Simulation summary

TiWAu in P4/nmm, spin-orbit: if heavy
functional: the Boltzmann equation for a metal (on r2SCAN's electron-phonon coupling, with PBEsol's spin-orbit correction)
resistivity due to electron-phonon scattering at 300 K: 19.58 μΩ cm
ρ$_{ph}$(300 K) along the best-conducting direction (r2SCAN, SOC-corrected where applicable): 16.09 μΩ cm
resistivity along the most resistive direction divided by that along the least resistive (r²SCAN, any spin-orbit correction included): 2.15
conduction-electron mean free path at 300 K calculated with r2SCAN plus any correction for spin-orbit interaction: 9.8 nm
electron Drude lifetime τ$_{D}$ at T = 300 K from r2SCAN, with spin–orbit correction if any: 19.2 fs
electrical resistivity of a square nanowire 8 nm wide at 300 K (r2SCAN, with any SOC correction): 28.5 μΩ cm

stannite Cu$_{2}$CdSiTe$_{4}$
functional: Boltzmann equation in r2SCAN
lattice thermal conductivity (κ$_{xx}$ + κ$_{yy}$ + κ$_{zz}$)/3 at 300 K (r2SCAN, BTE): 4.90 W/m·K
lattice thermal conductivity along the least conductive direction at 300 K (BTE, r2SCAN): 4.12 W/m·K
ratio of κ$_{L}$ in the most conductive direction to that in the least conductive at 300 K (Boltzmann transport, r²SCAN): 1.28
r2SCAN BTE mode-averaged phonon linewidth normalized by frequency at 300 K: 1.51 %

SrYAgS$_{3}$ in C2/m
functional: a photodiode's simulation (drift-diffusion, with HSE06's gap and carriers and r2SCAN+rVV10's spectrum)
η × f$_{3dB}$: 0.00 GHz
quantum efficiency η at λ = 980 nm: 0.00 %

La$_{2}$FeAlO$_{6}$ in R$\bar{3}$
functional: r2SCAN+U
volume per atom: 11.6 Å³/atom

AgPS$_{3}$ in C2/m
functional: r2SCAN+rVV10
formation energy per atom: -0.24 eV per atom

LiAsO3 in C2/c
functional: HSE06
calculated minimum direct band gap: 5.50 eV
density: 3.44 g cm⁻³
decomposition energy ΔE$_{d}$ (compound minus competing phases): 16 meV per atom
experiment: density = 3.66 g/cm³ (single crystal, pycnometry)

YTiNbO$_{6}$ in P2$_{1}$/c
functional: r2SCAN
bulk elastic modulus: 165 GPa

Y$_{2}$Ge$_{2}$O$_{7}$ in P$\bar{1}$
functional: r2SCAN
volume per atom: 12.8 Å³/atom
experiment: Y2Ge2O7 (P43212): volume = 13.01 Å³/atom (295 K, diffraction)

Bi$_{2}$Ge$_{2}$Se$_{5}$ in P$\bar{3}$m1
functional: r2SCAN+rVV10
shear modulus: 26 GPa
modulus of elasticity in tension: 65 GPa

CaLa$_{2}$Se$_{4}$ in I$\bar{4}$2d
functional: r2SCAN+rVV10
density: 5.75 g cm⁻³
decomposition energy ΔE$_{d}$ (compound minus competing phases): 6 meV per atom
crystal binding energy relative to isolated atoms: 5.41 eV per atom

La2ZnO4 in Pnma
functional: HSE06
maximum directional lattice thermal conductivity κ$_{lat}$ at T = 300 K (BTE with HSE06 force constants): 4.34 W/m·K

Mg$_{2}$TeO$_{5}$ in C2/c, temperature: 300
functional: r2SCAN
phonon thermal conductivity κ$_{ph}$ in the direction where it is highest, from the Boltzmann equation with r2SCAN at 300 K: 13.63 W/m·K
lattice contribution to the thermal conductivity at 300 K (directional average, single isotope per element, r2SCAN + BTE): 10.55 W/m·K
four-phonon scattering rate of heat-carrying phonons normalized to their total rate at 300 K (Boltzmann equation, r2SCAN functional): 5.2 %
phonon mean free path at which the normalized cumulative κ$_{L}$ reaches 0.5 (BTE with r2SCAN, T = 300 K): 45.2 nm
lattice thermal conductivity along the a axis at 300 K from the Boltzmann transport equation with r2SCAN: 9.18 W/m·K
κ$_{lat}$,b (300 K, BTE, r2SCAN): 8.62 W/m·K

Sc$_{2}$SBr$_{2}$ in P3m1
functional: rev-vdW-DF2
net magnetic moment μ: 0.00 μB/atom

GdAlO$_{3}$ perovskite in Pnma
functional: r2SCAN
net magnetic moment μ: 0.00 μB/atom

KGdCuO$_{3}$ in C2/m
functional: r2SCAN+U
formation energy per atom: -2.28 eV per atom

Mo$_{2}$Si in I4/mcm
functional: isotropic Eliashberg theory in PBEsol
isotropic Eliashberg T$_{c}$: 4.8 K